SevenNet-l3i5 (machine-learned potential) gives Rh2Co4AlGa5 [I4/mmm, tetragonal] a c44 of 67.31 GPa, a Poisson's ratio νH in the Hill approximation of 0.392, a longitudinal sound velocity vl (polycrystalline) of 5.288 km s⁻¹, a transverse sound velocity vt of the polycrystalline aggregate of 2.229 km s⁻¹ and a Debye characteristic temperature from elastic data of 322.0 K.
M05-2X predicts that AsPTe3 [Cm, monoclinic] has a theoretical electronic band gap of 2.4 eV.
PBEsol predicts that Zr3InB4 [Pmmm, orthorhombic] has a softest optical mode frequency at q = 0 (negative if unstable) of 123.0 cm^-1, an electron-phonon mass enhancement parameter λ of 0.375 and a conduction-electron mean free path at 300 K of 7.096 nm.
BEEF-vdW gives InO [I4/mmm, tetragonal] an atomic volume of 19 Å3/atom.
PBEsol predicts that Ba4B2O6BrCl [P3m1] has a longitudinal sound velocity vl (polycrystalline) of 4.114 km s⁻¹, a transverse sound velocity vt of the polycrystalline aggregate of 2.154 km s⁻¹ and a Debye characteristic temperature from elastic data of 264.9 K.
LDA+U gives Sr2ZrFeO6 [Fm-3m] a net magnetic moment μ of 0.4 Bohr magnetons per atom.
LAK gives Mg2Ge [P4/nmm, tetragonal] an atomic volume of 20 Å3/atom.
HISS predicts that Co2HfSi2 [I4/mmm, tetragonal] has an atomic volume of 13 Å3/atom.
BEEF-vdW gives Mn2Ni3Cu [P4/mmm, tetragonal] an atomic volume of 12 Å3/atom.
SevenNet-l3i5 (machine-learned potential) gives ZrVP [I4/mmm, tetragonal] an atomic volume of 15 Å3/atom. In the lab, ZrVP (Pnma) shows a volume of 15.39 Å³/atom (diffraction).
r²SCAN gives YTlSSe [P-6m2, hexagonal] ([0001] axis strained uniaxially by -1.2%) a static dielectric constant of 21.
r²SCAN+D3(BJ) gives Be4SO3 [Amm2, orthorhombic] ((001) plane strained biaxially by +2%) a softest optical mode frequency at q = 0 (negative if unstable) of 143.3 cm^-1, an average electronic part of the relative permittivity of 3.628 and a directionally averaged long-wavelength refractive index of 1.905.
PBEsol gives Ca3Cd2Al [P4/mmm, tetragonal] a formation energy from the elements of -0.3 eV atom⁻¹.
WC gives AgSn4 [Ccce, orthorhombic] (remark: without LO-TO splitting) a highest-frequency Γ mode without LO–TO splitting of 152 cm^-1.
HSE06+D3(BJ) predicts that TiZrSnS6 [Cm] has a CBM effective mass of 0.57 mₑ.
PET-OMat-S (machine-learned potential) gives Zr3Ni2Ga [P4/mmm, tetragonal] a softest optical mode frequency at q = 0 (negative if unstable) of 57.62 cm^-1.
PET-OMAD-S (machine-learned potential) gives YAuSe2 [C2/m, monoclinic] a modulus of rigidity (Hill average) of 7.72 GPa, an E_Hill of 21.98 GPa, a Poisson's ratio νH in the Hill approximation of 0.423, a longitudinal sound velocity vl (polycrystalline) of 3.038 km s⁻¹, a transverse sound velocity vt of the polycrystalline aggregate of 1.108 km s⁻¹ and a Debye characteristic temperature from elastic data of 121.5 K.
r²SCAN gives Mo2N [R-3m] (at 2 GPa) a near-Fermi-level density of states (DOS, window half-width ≈ 0.2 eV) of 0.534 states/eV per atom and an average electron speed at the Fermi level of 4.092 10⁵ m/s.
PBEsol gives YScHf [I4mm, tetragonal] a density ρ of 6.960 g cm⁻³, a mean nearest-neighbor separation of 3.148 Å, a cell parameter a of 3.239 Å, a lattice constant c of 14.21 Å and an average Hf-site bond length (12 nearest neighbors) of 3.213 Å.
r²SCAN gives TaNO [C2/m] (+1.2% biaxial strain in the (100) plane) an E(ε) − E(0) of 4.449 meV/atom and a ⟨σ∥⟩ (tension positive) of 4.409 GPa.
PET-OMat-S (machine-learned potential) gives TaRhPt [P6_3/mmc, hexagonal] a bulk modulus B of 243 GPa.
r²SCAN gives Nb2Ru [P-3m1] a cell parameter a of 4.527 Å, a lattice constant c of 5.531 Å, a density ρ of 9.707 g cm⁻³, a mean nearest-neighbor separation of 2.748 Å, a shortest Nb–X distance (X in the first shell) of 2.740 Å and a maximum first-shell bond length around niobium of 2.791 Å.
r²SCAN gives Sr2BaBN3 [P4/mmm, tetragonal] a CBM effective mass of 0.33 mₑ.
vdW-DF-cx predicts that Au2Ag3In [P-6m2, hexagonal] (remark: doubtful: it includes the strain energy of another functional's geometry) has a formation energy from the elements of 0.0 eV atom⁻¹.
HSE06+BSE gives ordered Mg0.4Zn0.6O [I-4m2, tetragonal] ((001) plane strained biaxially by -2%) an exciton binding energy (lowest direct state) of 0.485 eV, a lowest bright exciton energy of 2.616 eV and a BSE refractive index at 589 nm of 2.055.
LDA predicts that Si13C [I-4m2, tetragonal] has a near-Fermi-level density of states (DOS, window half-width ≈ 0.4 eV) of 0.058 states/eV per atom.
PBEsol gives ordered In0.25Al0.75N [P3m1, trigonal] ([0001] axis strained uniaxially by +1%) (remark: without LO-TO splitting) a highest-frequency Γ mode without LO–TO splitting of 799 cm^-1.
PBEsol predicts that BaPdAu2 [R-3m, rhombohedral] has a softest optical mode frequency at q = 0 (negative if unstable) of 49.71 cm^-1.
MS-PBEl gives Ba5P4 [Cmce] a formation energy from the elements of -1.1 eV atom⁻¹.
PBEsol gives NaCdPO4 [I-4, tetragonal] (remark: without LO-TO splitting) a highest-frequency Γ mode without LO–TO splitting of 993 cm^-1.
PBEsol gives CdHgZn2Se4 [Cm, monoclinic] ([100] axis strained uniaxially by -2%) an E(ε) − E(0) of 1.750 meV/atom and a uniaxial stress (tension positive) of -1.093 GPa.
PBEsol gives PbZn3Se2STe [Cm] (on the lattice of CdZn3Se2STe) (remark: doubtful: this method may have relaxed the cell to another structure than the given one) a theoretical electronic band gap of 0.7 eV.